Calculated properties

ordered Ga0.8Al0.2P0.6Sb0.4 (R3m), lattice parameters set to Ga4AlAs3Sb2 values by HISS → calculated smallest direct gap 0.504 eV
BaNiO2 (Cmcm) by HSE → calculated smallest direct gap 2.829 eV
CdZn3Hg2S5Se (Cm), lattice parameters set to MgZn3Hg2S5Se values by HSE → calculated smallest direct gap 1.452 eV
Al2GeTe (I-42d) by SCAN → calculated smallest direct gap 1.272 eV
hawleyite (cadmium sulfide), [110], [001] shear strain component = +4.5% by r2SCANh → calculated smallest direct gap 2.014 eV [experimental value: unstrained CdS (sphalerite, F-43m): band gap = 2.42 eV (298 K)]
Y2O2S (yttrium oxysulfide) (C2/c), lattice parameters set to Bi2O2S values by GGA-PBEsol → calculated smallest direct gap 2.080 eV
AgAlTe2 (silver aluminum telluride) (Pmn21), (100) plane strained biaxially by -0.8% by r²SCAN → calculated smallest direct gap 0.463 eV [experimental value: unstrained AgAlTe2 (I-42d): band gap = 2.3 eV]
TaO2H (R3m) by DFT-LDA → calculated smallest direct gap 3.567 eV
KAuF6 (potassium hexafluoroaurate) (R-3), lattice parameters set to RbAuF6 values by r2SCAN+D3(BJ)-ATM → calculated smallest direct gap 2.826 eV
ordered InSe0.75S0.25 (R3m), external pressure of 0.5 GPa by HSE06+D3(BJ) → calculated smallest direct gap 1.259 eV
MgCdZn3O5 (R3m) by HISS+SOC → calculated smallest direct gap 2.803 eV
AsSI (arsenic sulfoiodide) (C2/m), lattice parameters set to SbSI values by HSE06+D3(BJ) → calculated smallest direct gap 1.937 eV
Be4Se3O (P-43m), lattice parameters set to Be4S3O values by GGA-PBEsol → calculated smallest direct gap 1.410 eV
ZrSnS4 (I-4) by HSE → calculated smallest direct gap 2.551 eV
zinc-blende beryllium telluride, uniaxial ε_[001] = +1%, ε_⊥ = 0 by DD-RSH-CAM → calculated smallest direct gap 4.638 eV [experimental value: unstrained BeTe (F-43m): smallest direct gap = 4.1 eV (298 K)]
HgZnSeS (Cc), -2.4% uniaxial strain along [010] by HSE → calculated smallest direct gap 1.265 eV, energy relative to the unstrained cell 2.938 meV/atom, uniaxial stress, positive in tension -1.607 GPa
Rh2O3(II)-type indium oxide, (010) plane strained biaxially by +1.5% by PBE0-1/3 → calculated smallest direct gap 4.011 eV, energy relative to the unstrained cell 5.293 meV/atom, mean in-plane stress, positive in tension 4.568 GPa [experimental value: unstrained In2O3 (cubic bixbyite, Ia-3): optical gap = 3.75 eV]
Cs2Li4BiSb (Pmm2) by HSE → calculated smallest direct gap 1.104 eV
Mg2AgAlSe4 (I-42m) by HISS → calculated smallest direct gap 3.423 eV, hole mass (harmonic mean over directions) 1.454 m_e, shear modulus (Hill average) 18.98 GPa, Young's modulus (Hill average) 51.02 GPa, elastic constant C11 71.65 GPa, elastic constant C12 46.73 GPa
SnZrSe4 (I-4) by GGA-PBEsol → calculated smallest direct gap 1.080 eV
Ba3HfSnPbO9 (P3m1) by PBE0+SOC → calculated smallest direct gap 3.780 eV
Ca2OTe (P4/nmm) by evGW@r2SCAN → calculated smallest direct gap 3.814 eV
ordered ZnS0.5Se0.5 (R3m) by RS-DDH → calculated smallest direct gap 2.631 eV
rock-salt lead selenide, uniaxial ε_[111] = -3.6%, ε_⊥ = 0 by B3LYP → calculated smallest direct gap 1.334 eV, energy relative to the unstrained cell 9.834 meV/atom, uniaxial stress, positive in tension -2.668 GPa [experimental value: unstrained PbSe (rocksalt, Fm-3m): smallest direct gap = 0.29 eV (300 K)]